According to rSCAN, MgIn2ZnF6 (Fm-3m) has a volume of 13.6 Å³ per atom. According to PET-OMat-S (machine-learned potential), HgCd3O4 (Pmmm) has a volume of 14.0 Å³ per atom. At the PET-OMat-S (machine-learned potential) level, NaCl-type boron arsenide shows a volume of 12.2 Å³ per atom. Experiment gives BAs (F-43m) a volume of 13.63 Å³/atom (diffraction). At the PET-OMat-S (machine-learned potential) level, Ti2GaB3 (Imm2) shows a volume of 10.5 Å³ per atom. According to SevenNet-l3i5 (machine-learned potential), ScMoB2 (Amm2) has a volume of 11.5 Å³ per atom. According to MS2, AlBAs2 (P-4m2) has a volume of 18.0 Å³ per atom. At the DFT (PBEsol) level, Ga2Al2As3P (Fmm2) shows a volume of 22.1 Å³ per atom. At the HISS level, MoCuAl2 (P4/mmm) shows a volume of 13.9 Å³ per atom. At the rev-vdW-DF2 level, SiP (silicon phosphide) (R-3m) shows a volume of 20.4 Å³ per atom. Experimentally, SiP (Cmc21) has a volume of 20.64 Å³/atom (293 K, diffraction). According to DFT (r2SCAN), Zr4CuGaC2 (P-6m2) has a volume of 16.4 Å³ per atom. According to LAK, ordered Al0.25In0.75Sb (P-43m) has a volume of 35.6 Å³ per atom. According to DFT (PBEsol), Sc2RuIr (P4/mmm) has a volume of 16.0 Å³ per atom. At the DFT (r2SCAN) level, Fe2Pd3Zn (P4/mmm) shows a volume of 13.8 Å³ per atom. According to MS-PBEl, Ni2Ge (dinickel germanide) (P6_3/mmc) (under biaxial strain of -1% in the (0001) plane) has a volume of 11.3 Å³ per atom. According to hybrid DFT (HSE06), HfNbV4 (F-43m) has a volume of 15.3 Å³ per atom. According to hybrid DFT (HSE06), Rh2PdAuNi4Ge4 (I4mm) has a volume of 13.3 Å³ per atom.